r2SCAN predicts that ScMo2O6 [P42/mnm] has a volume per atom of 11.5 A^3/atom.

Experiment gives Pb2TeO5 (C2/c) a volume of 14.66 Å³/atom (diffraction). r²SCAN+rVV10 predicts that Pb2TeO5 [C2/c] has a volume per atom of 14.6 A^3/atom.

r²SCAN+rVV10 gives Ca₂O₂F₂ [No. 164] a volume per atom of 13.5 A^3/atom.

HSE06+D3 gives Ga₂Cu₂Te₃S [No. 5] a volume per atom of 24.0 A^3/atom.